First-principles data

Formula & Symmetry & System & Theory & Remark & Result & expt. \\
\hline
La4Cu2S3 & P-3m1 & - & PBE & - & crystallographic density D$_x$ 5.94 g/cm³; energy relative to competing phases 29 meV/atom; atomization energy per atom 5.18 eV per atom; DOS(E$_F$) 0.63 per eV per atom & - \\
Ca[B(OH)4]2·2H2O & P2/c & - & r2SCAN+rVV10 & - & theoretical E$_g$^dir 6.13 eV & - \\
BaGaSiH & P3m1 & - & r2SCAN & - & mean atomic volume 21 Å^3/atom & volume 21.11 Å³/atom (diffraction) \\
MoN$_2$ & No. 122 & - & r2SCAN+rVV10 & - & mean atomic volume 24 Å^3/atom & - \\
CoNiSi & No. 62 & - & r2SCAN & - & crystallographic density D$_x$ 7.58 g/cm³; energy relative to competing phases 6 meV/atom; atomization energy per atom 5.10 eV per atom; DOS(E$_F$) 0.53 per eV per atom & - \\
Ni2Pd2Bi3Sb & Pmm2 & (001) surface & RPBE & - & hydrogen adsorption energy calculated with the RPBE functional -0.34 eV; oxygen adsorption energy calculated with the RPBE functional 0.91 eV; ΔE_H* − ΔE_O* (RPBE) -1.25 eV & - \\
AlAcO$_3$ & No. 221 & (2 1 1) slab & r2SCAN & - & E$_{surf}$ 1.6 J/m2 & - \\
ZrVGe & P4/nmm & (111) surface & PBE & - & E$_{surf}$ 1.9 J/m2 & - \\
CeNiBi & No. 194 & - & r2SCAN+rVV10 & - & mean atomic volume 24 Å^3/atom & - \\
Ho$_3$Ir & No. 62 & - & r2SCAN & - & mean atomic volume 26 Å^3/atom & - \\
CdF2 & P-3m1 & - & r2SCAN+rVV10 & - & crystallographic density D$_x$ 5.99 g/cm³; energy relative to competing phases 140 meV/atom; atomization energy per atom 3.42 eV per atom & CdF2 (Fm-3m): density 6.33 g/cm³ (298 K), cohesive energy 3.32 eV per atom (heats of formation) \\
K$_3$W$_2$Co$_4$As$_6$ & No. 139 & - & r2SCAN & - & ΔE$_f$ -0.3 eV per atom & - \\
Sr$_3$H$_4$(BH$_4$)$_2$ & No. 12 & - & r2SCAN & - & ΔE$_f$ -0.5 eV per atom & - \\
Na$_3$AlBr$_6$ & No. 5 & - & r2SCAN+rVV10 & - & crystallographic density D$_x$ 3.48 g/cm³; energy relative to competing phases 54 meV/atom; atomization energy per atom 3.15 eV per atom & - \\
SiAs$_2$O$_7$ & No. 176 & - & DD-r2SCANH with spin-orbit coupling & - & minimum direct energy gap less the fundamental gap with the dielectric-dependent hybrid DD-r²SCANH 0.00 eV & - \\
TiV2Ru5Ge2 & R3m & - & r2SCAN & - & crystallographic density D$_x$ 9.79 g/cm³; energy relative to competing phases 26 meV/atom; atomization energy per atom 5.84 eV per atom; DOS(E$_F$) 0.51 per eV per atom & - \\
YRu$_2$ & No. 227 & (1 1 1) slab & PBE & - & E$_{surf}$ 1.9 J/m2 & - \\
defect pyrochlore PbSnO$_3$ & - & - & HSE06 & - & theoretical band-gap energy 0.0 eV & band gap 2.8 eV (powder, UV-vis diffuse reflectance) \\
AcGaGe & No. 164 & - & r2SCAN & - & mean atomic volume 26 Å^3/atom & - \\
BaSrPd2 & Fm-3m & - & r2SCAN & - & crystallographic density D$_x$ 6.66 g/cm³; energy relative to competing phases 99 meV/atom; atomization energy per atom 3.51 eV per atom; DOS(E$_F$) 0.13 per eV per atom & - \\
fluorite-type CuAl$_2$ & No. 225 & - & r2SCAN & - & mean atomic volume 16 Å^3/atom & CuAl2 (I4/mcm): volume 14.96 Å³/atom (diffraction) \\
O$_{3c}$ vacancy with Sn and Sc neighbors in HfO$_2$ under Δμ(O) = −2 eV & - & - & our DFT code (r2SCAN, Freysoldt) & - & trap depth E$_t$ for the first electron 1.80 eV; optical ionization energy of the first trapped electron 3.37 eV; binding energy E$_{bind}$ 1.29 eV & - \\
Y$_3$BiO$_4$Br$_4$ & No. 25 & - & r2SCAN+rVV10 & - & E$_{ST}$ (hole) 0.30 eV; hole polaron level depth (ε$_{pol}$ − E$_{VBM}$) 1.49 eV & - \\
PtAg$_2$ & No. 164 & - & r2SCAN & - & mean atomic volume 16 Å^3/atom & - \\
GaN: GaN with 1 O added, and 1 Ga and 1 N removed, in charge state −1, structure 609cf9 & - & - & our DFT code (PBEsol) & - & total energy change from the initial state -1.23 eV & - \\
MgIn2S4 & Fd-3m & interstitial H & r2SCAN+rVV10, against HSE06's band edges & - & donor level of interstitial hydrogen below the conduction-band minimum 0.52 eV; acceptor CTL w.r.t. VBM 2.23 eV; depth ΔE of the deepest defect level from the closer of E$_c$ and E$_v$ 0.52 eV & - \\
Eu2SF2 & P-3m1 & - & r2SCAN & - & crystallographic density D$_x$ 6.22 g/cm³; energy relative to competing phases 19 meV/atom; atomization energy per atom 5.23 eV per atom & - \\
Zn-doped GaSb (10^19.95 cm⁻³) grown at 700 °C with an anion share of 1 & - & - & VASP (PBEsol with hybrid band edges) & in holes, at the solubility limit & log10 of the doping limit per cubic centimeter 20.49 & - \\
α-Ta$_2$C & - & - & r2SCAN+rVV10 & - & theoretical band-gap energy 0.0 eV & band gap 0 eV (a metal, no gap) \\
Ba$_3$PtO & No. 156 & - & r2SCAN+rVV10 & - & crystallographic density D$_x$ 6.06 g/cm³; atomization energy per atom 4.53 eV per atom; DOS(E$_F$) 0.298 per eV per atom & - \\
WSe2, doped with 10^17.4 cm⁻³ Nb, grown at 650 °C with anion share 0.3 & - & - & VASP (PBEsol with hybrid band edges) & - & log10 of the hole concentration in cm⁻³ 16.98; thermodynamic supersaturation -1.11 eV & - \\
AcThB$_2$C$_2$ & No. 2 & - & r2SCAN & - & magnetization M 0.0 μB/atom & - \\